Within r2SCAN, Mn₁₀RhPd₃₃I₂ (space group Amm2) (remark: the magnetic order is undecided) is found to have a maximum magnetic moment on an individual atom of 4.21 Bohr magnetons, a magnetization of 0.18 T, an absolute spin polarisation at the Fermi level of 8 % and an energy advantage of parallel spin alignment over the best alternative arrangement of -31 meV per magnetic atom.
TlYS₂ (space group R3̄m) was studied in HSE06+D3, where its V/N equals 24.9 A^3/atom.
Within r²SCAN+rVV10, RbGa12As11 (space group Pm-3n) is found to have an E_form of -0.29 eV per atom.
Within r2SCAN, MoB (001) (space group I4₁/amd) is found to have a work function of 4.59 eV.
Within HSEsol, PbCu16Be7SnSi7Te32 (space group P-42m) is found to have a net magnetization of 0.00 μB/atom.
Cu₅O₄Cl (100) (space group P2₁/m) was studied in r²SCAN+U+rVV10, where its work function equals 5.84 eV.
Within r2SCAN, ZrBr₃ (101̄0) (space group P6₃/mcm) (remark: on (10−10), nearest to Br and Zr) is found to have a dissociation barrier of adsorbed H₂O (r2SCAN) of 0.86 eV, an energy barrier for dissociating gaseous H₂O on the surface (r²SCAN) of 0.74 eV, a DFT-r2SCAN energy of side-by-side H₂O dissociation products of -0.06 eV and a transition-state (TS) energy for H₂O splitting at the r2SCAN level of 0.74 eV.
Ti₅AlGeSi₈ (space group P1̄) was studied in r2SCAN, where its V/N equals 14.4 A^3/atom.
Li₂Ca₉BiNi₄Si₈O₃₂ (space group P1) was studied in r2SCAN (remark: the magnetic order is undecided), where its maximum magnetic moment on an individual atom equals 1.67 Bohr magnetons, its magnetization equals 0.12 T and its energy advantage of parallel spin alignment over the best alternative arrangement equals -0.5 meV per magnetic atom.
Within r2SCAN, TmSbO4 (space group P-1) (remark: 4f moments left out) is found to have a net magnetization of 0.00 μB/atom.
Within r2SCAN, Pb₂Os₂O₇ (space group Fd3̄m) is found to have a calculated electronic band gap of 0.00 eV.
Hydrogen in an interstitial position (Hᵢ) in LiTaO₂ (space group P6₃/mmc) was studied in r²SCAN, against HSE06's band edges, where its donor level below the CBM equals 0.93 eV, its acceptor ionization energy equals 1.77 eV, its distance of the deepest charge transition level from the closer band edge equals 0.93 eV and its H⁺ interstitial formation energy at the valence band edge equals 1.41 eV.
TlPt2Se3 (space group P-3m1) was studied in r²SCAN+rVV10, where its E_form equals -0.50 eV per atom.
The (011) surface of Ag7Hg(AsO4)(SO4)Te2 (space group P21) was studied in r2SCAN (remark: may be polar), where its E_surf equals 0.47 J m-2.
Within r2SCAN, Ni₃Al₂Si (space group P4/mmm) is found to have a V/N of 11.4 A^3/atom.
The (20-25) surface of KAlSi3CS6 (space group R3m) was studied in r²SCAN+rVV10 (remark: may be polar), where its E_surf equals 0.80 J m-2.
Sr₂TeF₂ (101) (space group I4/mmm) was studied in r2SCAN (remark: perhaps lowered by a distortion), where its E_surf equals 0.60 J m-2.
Lu₃Pd (031) (space group Pnma) was studied in r²SCAN+rVV10, where its E_surf equals 1.39 J m-2.
LiAg3O4 (space group P21/c) was studied in r2SCAN, where its modulus of rigidity (G) equals 25 GPa and its Young's modulus (Y) equals 66 GPa.
Within r2SCAN, LaTaO₄ (space group C2/c) is found to have a V/N of 13.8 A^3/atom. In experiments on LaTaO4 (Cmc21), the volume is 13.70 Å³/atom (diffraction).
ordered Mg₀.₅Hg₀.₅Se (space group Pmn2₁) was studied in r²SCAN+rVV10, where its V/N equals 27.4 A^3/atom.
Ba₄Nb₂O₉ (011) (space group P2/c) was studied in r2SCAN, where its E_surf equals 0.63 J m-2.
Within r2SCAN, NbPtAl (space group F-43m) is found to have a density of 9.48 g/cm³, a formation energy ΔE_cp relative to the most competing phases of 21 meV per atom and a cohesion energy of 6.02 eV per atom.
Within r2SCAN, Yb₄Al₂Sb₂Se₃ (space group R3̄m) is found to have a modulus of rigidity (G) of 36 GPa and a Young's modulus (Y) of 88 GPa.